{"formula": "tetragonal GaNaO₂", "sg": "I-42d, #122", "case": "-1% biaxial strain in the (100) plane", "xc": "PBEsol", "static dielectric constant": 7.5}
{"formula": "tetragonal ZnMgS₂", "sg": "P-4m2, #115", "xc": "PBEsol", "static dielectric constant": 7.8}
{"formula": "monoclinic Zn₂CdMgS₄", "sg": "Cm, #8", "xc": "PBEsol", "static dielectric constant": 8.6}
{"formula": "rhombohedral Mg₂CdS₂Se", "sg": "R3m, #160", "xc": "PBEsol", "static dielectric constant": 7.9}
{"formula": "rhombohedral RbCsHCl", "sg": "R3m, #160", "xc": "PBEsol", "static dielectric constant": 7.2}
{"formula": "orthorhombic Pb₃O₄", "sg": "Pbam, #55", "case": "+4.5% uniaxial strain along [010], other dimensions held", "xc": "PBEsol", "static dielectric constant": 27.3, "measured": "unstrained Pb3O4 (P42/mbc): static permittivity 17.8 (at 400 MHz)"}
{"formula": "Ba2TlSbO6", "sg": "I4/m", "xc": "PBEsol", "remark": "doubtful", "static dielectric constant": 23.2}
{"formula": "orthorhombic V₂ZnO₆", "sg": "Amm2, #38", "xc": "r2SCAN", "static dielectric constant": 13.4, "measured": "V2ZnO6 (C2/m): static permittivity 14.6 (polycrystal, microwave dielectric measurement)"}
{"formula": "CuGaC4N4", "sg": "P-43m", "xc": "r2SCAN+D3(BJ)-ATM", "static dielectric constant": 3.3}
{"formula": "cubic SnCaF₆", "sg": "Fm-3m, #225", "case": "at 4 GPa", "xc": "r2SCAN", "static dielectric constant": 4.5}
{"formula": "PbMg2CdZn2Se6", "sg": "Cm", "xc": "r2SCAN", "static dielectric constant": 10.8}
{"formula": "rhombohedral KI₂", "sg": "R-3m, #166", "xc": "r2SCAN+D3(BJ)-ATM", "static dielectric constant": 13.3}
{"formula": "rhombohedral In₂GaNaI₆", "sg": "R-3, #148", "xc": "r2SCAN", "remark": "doubtful", "static dielectric constant": 17.2}
{"formula": "Bi3O4Br", "sg": "P4/mmm", "xc": "r2SCAN+D4", "static dielectric constant": 35.7}
{"formula": "tetragonal PbSi₄C₅", "sg": "I-4, #82", "xc": "PBEsol", "static dielectric constant": 12.6}
{"formula": "trigonal Cd₂BaO₃", "sg": "P-3m1, #164", "xc": "PBEsol", "remark": "doubtful", "static dielectric constant": 24.6}
{"formula": "rhombohedral Pt₂NaS₃", "sg": "R-3m, #166", "xc": "PBEsol", "remark": "doubtful", "static dielectric constant": 13.9}
{"formula": "half-Heusler TaCoSn", "sg": "F-43m", "xc": "PBEsol", "static dielectric constant": 31.0}
{"formula": "monoclinic PbSnSrRb₂Se₄", "sg": "Cm, #8", "xc": "r2SCAN", "remark": "doubtful", "static dielectric constant": 12.7}
{"formula": "tetragonal CsMg₄SbBi₂", "sg": "P4/mmm, #123", "xc": "r2SCAN+D3(BJ)-ATM", "remark": "doubtful", "static dielectric constant": 13.6}
{"formula": "orthorhombic ZnCd₄Te₅", "sg": "Imm2, #44", "xc": "PBEsol", "remark": "doubtful", "static dielectric constant": 12.0}
{"formula": "MgBeCd4Se2Te4", "sg": "C2", "case": "+2% uniaxial strain along [010], other dimensions held", "xc": "PBEsol", "remark": "doubtful", "static dielectric constant": 11.1}
{"formula": "orthorhombic InY₂SbO₇", "sg": "Ama2, #40", "case": "on the lattice of Y2InBiO7", "xc": "PBEsol", "static dielectric constant": 21.7}
{"formula": "trigonal Rb₂CsAt₃", "sg": "P-3m1, #164", "case": "+0.5% biaxial strain in the (0001) plane", "xc": "r2SCAN", "static dielectric constant": 5.1}
{"formula": "tetragonal HfBa₂O₄", "sg": "I4/mmm, #139", "xc": "r2SCAN", "static dielectric constant": 29.0}
{"formula": "tetragonal HgZnBe₂S₄", "sg": "P-42m, #111", "case": "+1% biaxial strain in the (001) plane, other dimensions held", "xc": "PBEsol", "static dielectric constant": 10.6}
{"formula": "monoclinic Ca₅B₃O₉F", "sg": "Cm, #8", "xc": "PBEsol", "static dielectric constant": 11.5}
{"formula": "monoclinic Ga₃GeCN₃", "sg": "Pm, #6", "case": "at 3 GPa", "xc": "r2SCAN", "static dielectric constant": 10.1}
{"formula": "rhombohedral RhNa₂CsCl₆", "sg": "R-3, #148", "case": "at 6 GPa", "xc": "PBEsol", "static dielectric constant": 5.2}
{"formula": "tetragonal ZrKCs₂OH₅", "sg": "I4mm, #107", "case": "-1% uniaxial strain along [100]", "xc": "r2SCAN", "static dielectric constant": 9.9}
{"formula": "monoclinic Sn₃Ca₂O₈", "sg": "C2/m, #12", "case": "at 15 GPa", "xc": "r2SCAN", "static dielectric constant": 7.9}
{"formula": "monoclinic GaLuK₂O₄", "sg": "P2/m, #10", "xc": "PBEsol", "static dielectric constant": 19.4}